| Crystal | Symmetry | Case | Theory | Remark | Result | observed |
|---|---|---|---|---|---|---|
| ordered In₀.₂Al₀.₈P₀.₈Sb₀.₂ | No. 160 | - | PET-OMat-S (machine-learned potential) | without LO-TO splitting | ω_max(Γ) 439 1/cm | - |
| RbCl2 | I4/mmm | - | WC | - | frequency of the lowest Γ-point optical mode (negative values denote imaginary frequencies) 23.48 1/cm | - |
| SrO₂ | No. 15 | P = 10 GPa | GLLB-SC | - | calculated band-gap energy 5.86 eV | - |
| LiHfRhPb | No. 216 | - | DFT-PBEsol | - | cell volume per atom 16.8 Å^3/atom | - |
| Mg₂CoSn | No. 194 | +1% [112̄0] uniaxial strain | PBEsol+DMFT | - | largest long-lived d-shell local moment in the paramagnetic state 0.218 μ_B; highest instantaneous on-site magnetic moment of the d electrons 1.321 μ_B; quasiparticle mass enhancement 1/Z 1.379 | - |
| Bi4O7 | P-1 | -2% biaxial strain in the (001) plane | evGW0@r2SCAN | - | calculated band-gap energy 2.45 eV | unstrained Bi4O7 (P-1): band gap = 1.89 eV (optical gap quoted from earlier work) |
| AgGaP₂Se₆ | No. 5 | - | DFT (LDA) | doubtful: the gap is so narrow that the bands may be inverted | m_e* 0.17 m₀ | - |
| BiFeB2O6 | R-3 | on the lattice of YFeB2O6 | PBEsol+SOC | - | total magnetic moment per atom 0.50 Bohr magnetons per atom | - |
| ordered In₀.₇₅Al₀.₂₅P₀.₅As₀.₅ | No. 160 | - | DFT (LDA) | doubtful: it includes the strain energy of another functional's geometry | formation energy -0.27 eV per atom | - |
| YPdP | No. 194 | (0001) plane strained biaxially by +2% | HISS | - | energy difference ΔE with respect to the unstrained lattice 14.69 meV per atom; average in-plane normal stress (+ tensile, − compressive) 6.085 GPa | - |
| In₂AlNSb₂ | No. 156 | P = 2 GPa | DFT (LDA) | - | N(E) within ~0.2 eV of E_F 0.224 states/eV per atom | - |
| CsBeBr₂Cl | No. 36 | - | MS2 | doubtful: it includes the strain energy of another functional's geometry | formation energy -1.64 eV per atom | - |
| Hg2STe | P-4m2 | - | SOGGA11-X | - | calculated minimum direct band gap 1.411 eV | - |
| KAgO2 | C2/m | - | MS-PBEl | - | harmonic mean of the directional hole effective masses 1.897 m₀ | - |
| Sn₃Ge₂Pb | No. 119 | - | SevenNet-0 (machine-learned potential) | without LO-TO splitting | ω_max(Γ) 183 1/cm | - |
| Ti₄GaN₂S | No. 187 | - | DFT-PBEsol | - | formation energy -1.55 eV per atom | - |
| ScFe | Pm-3m | - | hybrid DFT (HSE06) | - | total magnetic moment per atom 0.83 Bohr magnetons per atom | - |
| CaRhP | No. 194 | - | rev-vdW-DF2 | - | formation energy -0.97 eV per atom | - |
| ordered HgSn₀.₅Ge₀.₅P₂ | No. 82 | - | MACE-MPA-0 (machine-learned potential) | - | formation energy 0.04 eV per atom | - |
| monoclinic Ga₂S₃ | No. 9 | (001) plane strained biaxially by +2.4% | DFT (r2SCAN) | without LO-TO splitting | ω_max(Γ) 400 1/cm | unstrained Ga2S3 (Cc): highest zone-centre phonon = 407 cm⁻¹ (powder, Raman scattering) |
| ordered Mn₂Ga₀.₅Al₀.₅ | No. 65 | (001) plane strained biaxially by -3.6% | PET-OMat-S (machine-learned potential) | - | energy difference ΔE with respect to the unstrained lattice 40.99 meV per atom; average in-plane normal stress (+ tensile, − compressive) -17.36 GPa | - |
| La2InGa3Al4 | Amm2 | - | DFT (r2SCAN) | - | cell volume per atom 21.3 Å^3/atom | - |
| AgF | No. 194 | - | PET-OMAD-S (machine-learned potential) | - | cell volume per atom 13.6 Å^3/atom | AgF (Fm-3m): volume = 14.89 Å³/atom (diffraction) |
| Pb₄SnS₄Se | No. 166 | (0001) plane strained biaxially by -2% | DFT-PBEsol | - | cell volume per atom 25.3 Å^3/atom | - |
| Ba₂ZrGeO₆ | No. 123 | - | B1WC | - | calculated minimum direct band gap 3.546 eV | - |
| Sc₂TiB₆ | No. 191 | - | DFT-PBEsol | - | incompressibility 220 GPa | - |
| AlSe | No. 225 | in the unit cell of InSe | DFT (r2SCAN) | - | calculated band-gap energy 0.00 eV | - |
| V2Ru3In | P4/mmm | - | DFT (r2SCAN) | - | intrinsic resistivity at 300 K 111.0 uOhm cm | - |
| Rb₃NaAuICl₂ | No. 6 | - | r2SCAN+D3(BJ)-ATM | - | calculated band-gap energy 3.39 eV | - |
| Cs₂Cd₂F₄BrCl | No. 107 | - | vdW-DF3-opt2 | - | cell volume per atom 25.8 Å^3/atom | - |
| V₂Cr₃ | No. 139 | (110) plane strained biaxially by -0.5% | r2SCAN+rVV10 | - | N(E) within ~0.2 eV of E_F 0.631 states/eV per atom; energy difference ΔE with respect to the unstrained lattice 0.612 meV per atom; average in-plane normal stress (+ tensile, − compressive) -1.681 GPa | - |
| HfZrMoCu | F-43m | - | DFT-PBEsol | - | intrinsic resistivity at 300 K 18.0 uOhm cm | - |